DFT results

Formula; Symmetry; Method; Result; expt.
trisodium oxybromide (Na₃OBr); Pm3̄m; GGA-PBEsol; "a-axis length 4.549 angstrom; volumetric mass density 2.908 g cm⁻³; average nearest-neighbor distance ⟨dNN⟩ 2.463 angstrom; mean nearest-neighbour (NN) distance of bromine for a coordination number of 12 3.217 angstrom"; a = 4.562 Å (powder, synchrotron XRD)
LaBN2; P-1; SevenNet-l3i5+D3(BJ) (machine-learned potential); formation energy -1.52 eV/atom; -